Comparing methods with experiment: C11

### rhombohedral BiFeO3 (R3c)
| source | value | notes |
|---|---|---|
| PBE | 193 GPa | calculated |
| r²SCAN | 223 GPa | calculated |
| PBEsol | 222 GPa | calculated |
| PBE0 | 218 GPa | calculated |
| LDA | 236 GPa | calculated |
| measured | 215 GPa | by acoustic pump-probe spectroscopy, on a single crystal |

### Pt (Fm-3m)
| source | value | notes |
|---|---|---|
| r²SCAN | 331.5 GPa | calculated |
| MEAM (force field) | 358.6 GPa | calculated |
| LDA | 374.4 GPa | calculated |
| MACE-MPA-0 (machine-learned potential) | 292.8 GPa | calculated |
| MS2 | 361 GPa | calculated |
| measured | 346.7 GPa | cubic, single crystal |
| measured | 347 GPa | fcc |
| measured | 348.7 GPa | single crystal, 300 K, inelastic X-ray scattering |

### lime (CaO)
| source | value | notes |
|---|---|---|
| HSE06 | 220 GPa | calculated |
| PBEsol | 229.9 GPa | calculated |
| LDA | 261.2 GPa | calculated |
| PBE0 | 222 GPa | calculated |
| r²SCAN | 234.6 GPa | calculated |
| measured | 226.2 GPa | B1, single crystal, 295 K |
| measured | 224 GPa | cubic |
| measured | 223 GPa | NaCl type, single crystal, 298 K |

### fcc Kr (Fm-3m)
| source | value | notes |
|---|---|---|
| r2SCAN+rVV10 | 6.5 GPa | calculated |
| measured | 5.14 GPa | fcc, 10 K |

### L12 CoPt3
| source | value | notes |
|---|---|---|
| OFR2 | 355 GPa | calculated |
| LDA | 404 GPa | calculated |
| r²SCAN | 339 GPa | calculated |
| HSE06 | 285.1 GPa | calculated |
| PBE0 | 282 GPa | calculated |
| measured | 297 GPa | L12 ordered (Cu3Au type), single crystal, 300 K, inelastic neutron scattering |

### rock-salt SnTe (Fm-3m)
| source | value | notes |
|---|---|---|
| PBE0 | 126 GPa | calculated |
| PBE | 116.9 GPa | calculated |
| LDA | 148 GPa | calculated |
| r2SCAN+SOC | 124.3 GPa | calculated |
| r²SCAN | 126.5 GPa | calculated |
| measured | 109.3 GPa | cubic, 293 K |

### 2H-NbSe2 (P63/mmc)
| source | value | notes |
|---|---|---|
| rVV10 | 131.2 GPa | calculated |
| vdW-DF-C09 | 146.4 GPa | calculated |
| r2SCAN+D3(BJ) | 151.2 GPa | calculated |
| r2SCAN+rVV10 | 152 GPa | calculated |
| measured | 106 GPa | - |

### Ca2MgSi2O7 (P-421m)
| source | value | notes |
|---|---|---|
| PBE | 137 GPa | calculated |
| PBE0 | 152 GPa | calculated |
| HSE06 | 152 GPa | calculated |
| revPBE | 125 GPa | calculated |
| PBEsol | 144 GPa | calculated |
| measured | 175 GPa | 295 K, piezoelectric resonance |

### hcp Tm
| source | value | notes |
|---|---|---|
| PBE | 87 GPa | calculated |
| r²SCAN | 93.7 GPa | calculated |
| PBEsol | 92.5 GPa | calculated |
| LAK | 95.3 GPa | calculated |
| LDA | 88.9 GPa | calculated |
| measured | 92.5 GPa | ultrasonic velocities at room temperature |

### tetragonal AgGaS2
| source | value | notes |
|---|---|---|
| PBEsol | 94.11 GPa | calculated |
| PBE0 | 88.7 GPa | calculated |
| LDA | 101.6 GPa | calculated |
| HSE06 | 87.2 GPa | calculated |
| OFR2 | 95.4 GPa | calculated |
| measured | 87.9 GPa | tetragonal, single crystal, 298 K |
| measured | 86.5 GPa | chalcopyrite |

### C15 MgCu2
| source | value | notes |
|---|---|---|
| PET-OMAD-S (machine-learned potential) | 138.9 GPa | calculated |
| PBEsol | 153.4 GPa | calculated |
| r²SCAN | 130 GPa | calculated |
| measured | 123 GPa | - |

### rock-salt NaF
| source | value | notes |
|---|---|---|
| PET-OMAD-S (machine-learned potential) | 97.92 GPa | calculated |
| PBEsol | 105 GPa | calculated |
| r²SCAN | 119 GPa | calculated |
| HSE06 | 102 GPa | calculated |
| LDA | 135.1 GPa | calculated |
| measured | 97.1 GPa | 300 K |